Calculated properties

compound, symmetry, case, theory, remark, top zone-centre optical mode [cm^-1], experiment
HP1-silicon(IV) sulfide, "P2_1/c, No. 14", at 8 GPa, rVV10, without LO-TO splitting, 592, "SiS2 (bulk chain structure of edge-sharing tetrahedra, Ibam) at ambient pressure: highest zone-centre phonon = 630 cm⁻¹ (Raman)"
tetragonal lithium nickel phosphide LiNi2P2, "I4/mmm, No. 139", "(001) in-plane biaxial strain of +4.5%, no out-of-plane cell relaxation", PBEsol, without LO-TO splitting, 397, -